DFT results

compound & symmetry & system & measured & functional & remark & result \\
\hline
strontium pyrotantalate & #227 & - & - & DFT-PBE & - & min. optical phonon freq. at Γ (imag. as negative) 48.57 cm-1; mean high-frequency relative permittivity 4.954; n$_{avg}$ (long-wavelength limit, mean over directions) 2.226; signed birefringence (n$_ε$ − n$_ω$) 0.000 \\
ZnPbO$_2$ & #99 & - & - & rev-vdW-DF2 & - & heat of formation -1.2 eV atom⁻¹ \\
ordered W$_{0.5}$Mo$_{0.5}$S$_2$ & - & 2D sheet & - & PW91 & doubtful: it includes the strain energy of another functional's geometry & heat of formation -0.8 eV atom⁻¹ \\
V2MoCo9 & R3m & - & - & DFT-PBE & - & volume per atom 11 Å³ per atom \\
CuAu-I Ga$_{0.5}$Al$_{0.5}$As & - & - & - & DFT-PBE & - & polycrystalline shear modulus in the Voigt-Reuss-Hill approximation 40.21 GPa; E$_{Hill}$ 99.79 GPa; ν$_{VRH}$ 0.241; empirical-model Hv 6.072 GPa; polycrystalline longitudinal sound velocity 5.218 km s⁻¹ \\
YHf$_2$Nb & #25 & - & - & DFT-r2SCAN & - & DOS near E$_F$ (about ±0.2 eV) 0.861 states/eV per atom; mean magnitude of the group velocity on the Fermi surface 3.048 10⁵ m/s \\
Sc$_4$AlBN$_6$ & #156 & - & - & DFT-PBEsol & - & calculated minimum direct energy gap 2.474 eV \\
LaInSeTe & #160 & - & - & MACE-MPA-0 (machine-learned potential) & without LO-TO splitting & highest Γ-point phonon frequency 141 cm-1 \\
tungsten trisulfide & #130 & at p = 3 GPa & - & GFN1-xTB (tight binding) & doubtful: the gap is so narrow that the bands may be crossed or inverted & calculated band gap 0.1 eV \\
La$_2$TaSbO$_8$ & #8 & -1% biaxial strain parallel to (010) & - & DFT-PBEsol & - & electron effective mass 1.53 m0 \\
barium oxide & #129 & - & BaO (NaCl type, Fm-3m): smallest direct gap = 3.98 eV (single crystal, 2 K, direct gap at X point) & GW (G0W0@PBE) & - & calculated minimum direct energy gap 4.691 eV \\
NaMn$_2$InS$_4$ & #121 & - & - & DFT-PBE & - & directionally averaged hole effective mass (harmonic mean) 1.764 m0; highest spin moment of any atom 4.003 μ_B \\
manganese disulfide & #227 & +1.5% [111] uniaxial strain & unstrained MnS2 (Pa-3): ordered moment = 5 μB (for Mn, 4.2 K) & SCAN & - & DOS near E$_F$ (about ±0.4 eV) 0.164 states/eV per atom; electron spin polarization in an energy window around E$_F$ -9.04 %; highest spin moment of any atom 2.978 μ_B \\
wurtzite MgS & P63mc & -1.6% biaxial strain in the (0001) plane & - & DFT-PBEsol & - & strain-induced change in total energy 3.223 meV atom⁻¹; average in-plane stress (tensile positive) -1.452 GPa \\
LaYIn$_2$O$_6$ & #123 & - & - & TPSS & - & calculated minimum direct energy gap 2.304 eV \\
Al4Ga3As7 & R3m & R3m order with 43% unlike pairs & - & PET-OMat-S (machine-learned potential) & - & volume per atom 24 Å³ per atom \\
orthorhombic silicon diselenide & - & +0.75% biaxial strain parallel to (001) & unstrained SiSe2 (Ibam): volume = 28.25 Å³/atom (diffraction) & r2SCAN+rVV10 & - & volume per atom 28 Å³ per atom \\
AgIn3 & I4/mmm & - & - & DFT (LDA) & - & volume per atom 22 Å³ per atom \\
rutile-type zirconia & - & - & ZrO2 (phase not stated): density = 5.8 g/cm³ (engineering ceramic) & DFT-r2SCAN & - & density 5.302 g/cm3; mean nearest-neighbour distance 2.105 Å; unit-cell edge length a 4.868 Å; c 3.257 Å; mean distance between the zirconium site and the 6 closest atoms 2.106 Å \\
HfTi$_3$CN & #38 & -1% [100] uniaxial strain & - & DFT-PBEsol & - & d$_{max}$ from C to its first coordination shell 2.230 Å; average transverse strain 0.227 % \\
Zr$_2$CrSi$_6$ & #21 & -1.2% biaxial strain parallel to (100) & - & MACE-MPA-0 (machine-learned potential) & - & volume per atom 15 Å³ per atom \\
InGaAlP$_3$ & #8 & - & - & DFT-PBEsol & - & static dielectric constant ε$_0$ 12 \\
niobium-tin & #221 & -0.5% biaxial strain parallel to (111) & unstrained Nb3Sn (A15, Pm-3n): band gap = 0 eV (a metal, no gap) & DFT-PBEsol & - & calculated band gap 0.0 eV \\
GaInO$_3$ & #155 & +0.75% [0001] uniaxial strain & unstrained GaInO3 (β-Ga2O3 type, C2/m): band gap = 3.3 eV (approximate) & DFT-r2SCAN & - & calculated minimum direct energy gap 2.455 eV \\